Calculated properties

Within r²SCAN, VWO5 (space group P1) is found to have a calculated energy band gap of 0.31 eV.

Within r2SCAN+SOC, the TaV2Ru(110) surface (space group F-43m) (6.5 Å slab) is found to have a calculated energy band gap of 0.00 eV.

Within HSE12s, the α-BaCu2Se2(001) surface (16.0 Å slab) is found to have a calculated energy band gap of 1.71 eV. When bulk BaCu2Se2 (Pnma) is measured, the band gap is 1.8 eV (powder, 295 K, diffuse reflectance).

Within r2SCAN+rVV10, tantalum diboride (space group I41/amd) is found to have a calculated energy band gap of 0.00 eV. Experiment gives TaB2 (phase not stated) a band gap of 0 eV (metallic, no gap).

Within PBEsol, Pu4AsP3 (space group Pm-3m) is found to have a calculated energy band gap of 0.00 eV.

Within HSE06, the La3Pt2NiZnSn2(110) surface (space group Amm2) (7.8 Å slab) is found to have a calculated energy band gap of 0.00 eV.

scheelite-type CaMoO4 (space group I41/a) was studied in HSE06, where its calculated energy band gap equals 5.07 eV. Experiment gives it a band gap of 3.87 eV (powder, optical band gap).

Within LDA, the UCoP2(100) surface (space group P4/nmm) (3.6 Å slab) is found to have a calculated energy band gap of 0.00 eV.

Within HISS, the Si2GeSn(010) surface (space group Fmm2) (14.5 Å thick hydrogen-passivated film) is found to have a calculated energy band gap of 1.12 eV.

the SnPtO4(100) surface (space group Cmmm) (6.5 Å slab) was studied in HSEsol, where its calculated energy band gap equals 1.70 eV.

SrCaZr2N4 (space group Imma) was studied in r2SCAN-L, where its calculated energy band gap equals 0.00 eV.

Within HISS, the Nb4C2SiGe(11-20) surface (space group P-6m2) (8.0 Å slab) is found to have a calculated energy band gap of 0.00 eV.

Within LDA, the MgTi4O8(001) surface (space group F-43m) (12.6 Å slab) is found to have a calculated energy band gap of 0.00 eV.

Within r²SCAN, In4Sn4BiSb3 (space group P3m1) is found to have a calculated energy band gap of 0.00 eV.

Within MS1, the (11-20) surface of MgMoN2 (space group P63/mmc) (4.3 Å film) (remark: doubtful: the gap is so narrow that the bands may be crossed or inverted) is found to have a calculated energy band gap of 0.06 eV.

A (110)-cut slab of Fr2Se (thickness ≈ 15 Å, Cs substituted for the outermost Fr) was studied in TM, where its calculated energy band gap equals 1.28 eV.

Within HSE06, the BaRuP(101) surface (space group P4/nmm) (11.2 Å slab) is found to have a calculated energy band gap of 0.00 eV.

The (001) surface of MgRhIn2 (space group Cmcm) (16.8 Å film) was studied in HSEsol, where its calculated energy band gap equals 0.00 eV.

VMo2 (space group C2/m) was studied in PBEsol+DMFT, where its calculated energy band gap equals 0.00 eV.

Within TASK, Ba3Sr3Sn2Te8 (space group Pm) is found to have a calculated energy band gap of 1.54 eV.

Within HSE06, the (100) surface of Ti2TaAl9 (space group C2/m) (13.7 Å film) is found to have a calculated energy band gap of 0.00 eV.

Within HSE06, the LaPdGe2(001) surface (space group Cmcm) (6.6 Å slab) is found to have a calculated energy band gap of 0.00 eV.

Within r2SCAN+rVV10, the (110) surface of zinc-blende BP (space group F-43m) (4.8 Å film) is found to have a calculated energy band gap of 0.00 eV. As measured, bulk BP (F-43m) has a band gap of 2.0 eV (300 K).

Within HISS, the V5Mo3(110) surface (space group P4/mmm) (8.5 Å slab) is found to have a calculated energy band gap of 0.00 eV.